Computed values

Crystal & Space group & Case & Theory & Remark & Result & experimental value \\
\hline
Ba3Sn2As4 & P21/c & +3.6% uniaxial strain along [001] & LDA & doubtful: the k-points may have missed a band edge, or a crossing of bands & electron band mass 0.60 m₀ & - \\
ordered Ge0.9Si0.1 & R3m & - & PW91 & - & calculated direct gap E_g,dir 0.364 eV & - \\
NbTi2O6 & P-3m1 & - & r2SCAN & - & near-Fermi-level density of states (DOS, window half-width ≈ 0.2 eV) 0.566 states/eV per atom; spin polarisation in the vicinity of the Fermi level 99.61 %; maximum local spin moment 0.277 Bohr magnetons & - \\
ordered Hf0.5Zr0.5N & P-6m2 & - & LDA & - & near-Fermi-level density of states (DOS, window half-width ≈ 0.2 eV) 0.252 states/eV per atom & - \\
ZrMoS4 & P-6m2 & +0.8% uniaxial strain along [0001] & PBE+D3(BJ) & - & mean lateral strain ε_lat -0.030 % & - \\
ordered Mg0.5Zn0.5O & P-6m2 & - & LDA & - & calculated direct gap E_g,dir 2.100 eV & Mg0.5Zn0.5O (alloy, P63mc): band gap = 4.5 eV (film) \\
NaYbS2 & R-3m & on the lattice of NaYbSe2 & HSEsol & 4f levels left out & calculated direct gap E_g,dir 4.309 eV & - \\
CuAl5 & P-3m1 & -4.5% uniaxial strain along [0001], other dimensions held & MACE-MPA-0 (machine-learned potential) & without LO-TO splitting & ω_max(Γ) 329 cm-1 & - \\
GaN & - & +1.5% shear strain between [1-100] and [0001] & Stillinger-Weber (force field) & without LO-TO splitting & ω_max(Γ) 868 cm-1 & unstrained GaN (P63mc): highest zone-centre phonon = 692 cm⁻¹ (300 K, inelastic x-ray scattering) \\
PbCd3Se2Te2 & Pm & -2.4% biaxial strain in the (010) plane & SevenNet-l3i5 (machine-learned potential) & - & volume 34.8 Å^3/atom & - \\
K2ZrWS6 & P4/mmm & - & r2SCAN & - & near-Fermi-level density of states (DOS, window half-width ≈ 0.2 eV) 0.347 states/eV per atom & - \\
HfS2 & - & sheet & HSE06 & - & calculated band gap 2.01 eV & - \\
In2Ga4Se3S3 & - & nanosheet, +6% uniaxial strain along a shortest lattice vector & PBE & - & hole eff. mass (directional harmonic avg.) 3.159 m₀ & - \\
BAlN2 & P-4m2 & -1.5% biaxial strain in the (001) plane, other dimensions held & GW (G0W0@PBEsol) & - & calculated band gap 4.61 eV & - \\
LiMg14Hf & Amm2 & - & PBEsol & - & volume 22.1 Å^3/atom & - \\
M'-YTaO4 & - & started as P2/c & PBE & - & calculated direct gap E_g,dir 4.464 eV & YTaO4 (C2/c): band gap = 5.0 eV (transmittance) \\
CoPd3Ni2 & C2/m & -4.5% uniaxial strain along [001] & EAM (force field) & - & elastic strain energy 12.85 meV per atom; uniaxial stress (+ tensile, − compressive) -6.476 GPa & - \\
WReS4 & - & sheet, +2% uniaxial strain along a shortest lattice vector & MS2 & - & electron work function 4.12 eV & - \\
ordered Si0.25Ge0.75O2 & Immm & -1% biaxial strain in the (001) plane & PBEsol+D3 & doubtful & hole eff. mass (directional harmonic avg.) 1.277 m₀ & - \\
TiO2 & P42/mnm & on the lattice of SnO2 & PBEsol & - & Hill-averaged shear modulus G_H 74.23 GPa; Hill-averaged Young's modulus 173.9 GPa; single-crystal elastic constant C11 135.1 GPa; single-crystal elastic constant C12 23.05 GPa; single-crystal elastic constant C13 80.81 GPa & unstrained TiO2 (P42/mnm): C12 = 177 GPa; unstrained TiO2 (rutile, P42/mnm): shear modulus = 111 GPa, Young's modulus = 293 GPa, C11 = 273 GPa (single crystal, 293 K), C13 = 149 GPa (single crystal, 293 K) \\
Ag2BaMgP2O8 & P-3m1 & - & PBEsol & without LO-TO splitting & ω_max(Γ) 1062 cm-1 & - \\
GeZnSi2O6 & R3 & - & PBEsol & - & ΔH_f -2.17 eV/atom & - \\
Nb & Fm-3m & - & PBE & - & volume 18.7 Å^3/atom & Nb (Im-3m): volume = 18.56 Å³/atom (diffraction) \\
quartz (SiO2) & P3221 & -1.2% biaxial strain in the (0001) plane & PBEsol & - & electron band mass 0.49 m₀ & SiO2 (amorphous): electron mass = 0.5 m_e (film, tunnelling effective mass, thermally grown thin oxide, Fowler-Nordheim tunnelling) \\
ordered RuGe0.5Si0.5 & Pmn21 & - & MACE-MPA-0 (machine-learned potential) & - & lowest optical-branch frequency at the BZ center (negative for an imaginary mode) 109.8 cm-1 & - \\
Li2SrTa2Te7 & I4/mmm & - & r2SCAN & - & volume 29.1 Å^3/atom & - \\
Mo9PtCoCu & P4mm & - & PBEsol & - & near-Fermi-level density of states (DOS, window half-width ≈ 0.4 eV) 0.859 states/eV per atom; spin polarisation in the vicinity of the Fermi level -3.11 %; maximum local spin moment 0.433 Bohr magnetons & - \\
ordered CrS0.5Se0.5 & P3m1 & - & SevenNet-0 (machine-learned potential) & - & volume 22.2 Å^3/atom & - \\
WMoTe4 & Cm & -1.6% uniaxial strain along [010] & rev-vdW-DF2 & - & maximum first-shell W–neighbour separation r_max 2.740 Å; mean lateral strain ε_lat 0.380 % & - \\
ZrCl4 & P2/c & - & HSE06@PBE & - & calculated direct gap E_g,dir 5.193 eV & - \\
TiW4 & Fmmm & -0.8% biaxial strain in the (001) plane & PET-OMat-S (machine-learned potential) & - & elastic strain energy 2.628 meV per atom; mean in-plane normal stress in the tension-positive convention -3.337 GPa & - \\
SnGeSe2 & R-3m & +1.5% uniaxial strain along [1-100], other dimensions held & WC & - & calculated band gap 0.00 eV & - \\